| crystal | space group | case | measured | method | remark | calculated bandgap [eV] |
|---|---|---|---|---|---|---|
| Au₄Li₂Y | I4/mmm, tetragonal | lattice parameters set to YAu₄Ag₂ values | - | PBEsol | - | 0.00 |
| Cl₆CsHgTl | P312, trigonal | ε_[112̄0] = +1%, uniaxial | - | HSEsol | - | 3.29 |
| Co2Pt5Ru3Si5 | R3m | - | - | r2SCAN | - | 0.00 |
| Ni₇Ta | C2/m, monoclinic | moments aligned ferromagnetically | - | SCAN+rVV10 | - | 0.00 |
| LuSe₄Ta | P2/c, monoclinic | at 2 GPa | - | HSE12s | - | 1.07 |
| GaS | R-3m | +1% biaxial strain in the (10-10) plane | GaS (3-layer polytype, R-3m): band gap 2.55 eV (film, room-temperature photoluminescence) | MN12-SX | - | 2.61 |
| caesium oxide | - | 2D slab | - | r2SCAN | - | 0.89 |
| sulphur | P3₁21, trigonal | - | S (orthorhombic, Fddd): band gap 2.6 eV | PBEsol | doubtful | 1.96 |
| Ga₃InS₄ | R3m, rhombohedral | at 4 GPa | - | vdW-DF-C09 | - | 1.18 |
| Al₅Co₄Pt | P4/mmm, tetragonal | (001)-plane biaxial strain: -0.8% | - | PBEsol | - | 0.00 |
| CuMoO4 | C2/c | - | - | HSE06 | - | 2.62 |
| MgSeTeZn | R3m, rhombohedral | - | - | PBEsol | - | 0.42 |
| C₆H₁₀Se₆ | C2, monoclinic | at 6 GPa | - | HSE12 | - | 1.73 |
| P₃Ti₇ | P6₃mc, hexagonal | - | - | HSEsol | - | 0.00 |
| B₄Ni₂Ta | Immm, orthorhombic | - | - | r2SCAN | - | 0.00 |
| C₄H₉NO₄Se | Pc, monoclinic | at 4 GPa | - | PBEsol+D3 | - | 3.58 |
| Pb₂S₃Se | Pmc2₁, orthorhombic | - | - | HSEsol | - | 0.38 |
| C₁₄H₁₀P₂ | P2₁/c, monoclinic | - | - | PBEsol+D3 | - | 1.84 |
| IrRu₈ | I4/mmm, tetragonal | - | - | HSE06 | - | 0.00 |
| In₄Se₈Sn | R3m, rhombohedral | ε_[11̄00] = +3%, uniaxial | - | LDA | - | 0.00 |
| C2H3AuClN | P21/m | at 2 GPa | - | GW (G0W0 from r2SCAN) | - | 4.99 |
| Ag3POSe3 | Cm | - | - | r2SCAN | - | 0.44 |
| Cr2Ir | Fd-3m | - | - | optB86b-vdW | - | 0.00 |
| chalcopyrite cadmium silicon phosphide | - | (001)-plane biaxial strain: -0.75% | unstrained CdSiP2 (I-42d): band gap 2.2 eV | RS-DDH | - | 2.01 |